Calculated properties

| Formula | Space group | Case | lab value | Method | Remark | Result |
|---|---|---|---|---|---|---|
| CuPt-ordered AlGaAs2 | R3m | (11-20) surface, 8.0 Å film | - | DFT-PBEsol | - | ionization energy 5.21 eV |
| NiPdGe₂ | Pmn2₁, #31 | (100) face, 7.0 Å thick film | - | optB86b-vdW | - | density of states within about 0.2 eV of the Fermi level 0.450 states/eV per atom |
| Co₃CuAg₂Sn₂ | Pmm2, #25 | - | - | PET-OMat-S (machine-learned potential) | - | formation energy 0.21 eV/atom |
| Sc₂F₃Br₃ | R3, #146 | two-dimensional crystal, 5-layer | - | PBE+D3(BJ) | - | mean distance to the nearest neighbour 2.283 Å; height between the outermost atoms 24.96 Å; mean spacing of the layers 5.584 Å |
| MoP₂ | Cmc2₁, #36 | (010) face, 22.3 Å thick film | - | vdW-DF2 | - | work function 4.89 eV |
| hcp Sc | P6₃/mmc, #194 | (101̄0) face, 14.4 Å thick film | - | DFT-PBE | - | surface energy 1.20 J/m2 |
| TiSnS₄ | I4̄, #82 | neutral titanium on the tin site (Ti_Sn), relative to the pure elements, supercell of 30 atoms | - | AM05 | doubtful: it includes the strain energy of another functional's geometry | formation energy -2.24 eV |
| In₂GaSe₃ | P1, #1 | two-dimensional crystal, 1L | - | HSE06@PBE | - | theoretical smallest direct gap 2.535 eV |
| ordered Sn₀.₆₂₅Si₀.₂₅Ge₀.₁₂₅ | I4̄2m, #121 | - | - | DFT-PBEsol | - | density of states within about 0.4 eV of the Fermi level 0.059 states/eV per atom; energy of mixing from SiGe3 and Sn3Si in the P-4m2 structure 8.180 meV/atom |
| WMoS₂Se₂ | Cm, #8 | neutral tungsten vacancy (V_W), relative to the pure elements, supercell of 36 atoms | - | r2SCAN+rVV10 | doubtful: it includes the strain energy of another functional's geometry | formation energy 6.20 eV |
| Sr₂SnBiP₂ | P4mm, #99 | - | - | DFT-r2SCAN | doubtful | density of states within about 0.2 eV of the Fermi level 0.259 states/eV per atom |
| wurtzite H₄NF | - | (101̄0) face, 3.8 Å thick film | - | r2SCAN+D3(BJ) | - | surface energy 0.21 J/m2 |
| ordered GeS₀.₅Se₀.₅ | Cm, #8 | (010) face, 5.8 Å thick film | GeS0.5Se0.5 (alloy, Pnma): ionisation energy = 5.6 eV (XPS) | HSEsol | - | ionization energy 5.00 eV |
| Sc₂AlGaN₄ | Cm, #8 | - | - | DFT-r2SCAN | doubtful: it includes the strain energy of another functional's geometry | energy of mixing from ScAlN2 and ScGaN2 in the C2/m structure 2.999 meV/atom |
| Si₂CGe | R3m, #160 | silicon-site aluminum (Al_Si) (3-fold site), site fraction 1/14 | - | DFT (LDA) | doubtful: it includes the strain energy of another functional's geometry | substitution energy -1.63 eV |
| Ta₂Nb₃VN₆ | P3, #143 | - | - | BLYP | - | formation energy -1.28 eV/atom |
| B19 MoIr | - | (001) face, 9.7 Å thick film | - | DFT-PBEsol | - | density of states within about 0.2 eV of the Fermi level 0.923 states/eV per atom |
| Ag₃In | C2/m, #12 | (100) face, 15.1 Å thick film | - | DFT-r2SCAN | doubtful: it includes the strain energy of another functional's geometry | surface energy 0.72 J/m2 |
| pyrite-type NiS₂ | - | - | a = 5.677 Å (pyrite type, stoichiometric synthetic sample, X-ray powder diffraction) | DFT-PBEsol | - | lattice constant a 5.518 Å |
| Sr4Al3InSn4 | P3m1 | - | - | PET-MAD-S 1.6 (machine-learned potential) | - | formation energy -0.55 eV/atom |
| B2 LuAu | - | neutral lutetium vacancy (V_Lu), Au-rich environment, 32 atoms per supercell | - | DFT-PBE | - | formation energy 0.35 eV |
| In₆N₅P | P3m1, #156 | indium-site tin (Sn_In) (site 1 of 6), with 16.7% tin | - | DFT-PBEsol | - | lattice constant a 3.611 Å; lattice constant c 18.10 Å; mean distance from the doped site to its nearest neighbour 2.151 Å; change in volume per atom 0.914 % |
| Hf5Al2C3 | C2/m | Zn substituting for Al, 1 in 6 | - | DFT-PBE | - | density of states within about 0.4 eV of the Fermi level 0.344 states/eV per atom |
| delafossite LaCuO₂ | - | (112̄0) face, 7.6 Å thick film | - | DFT-PBEsol | - | ionization energy 3.64 eV |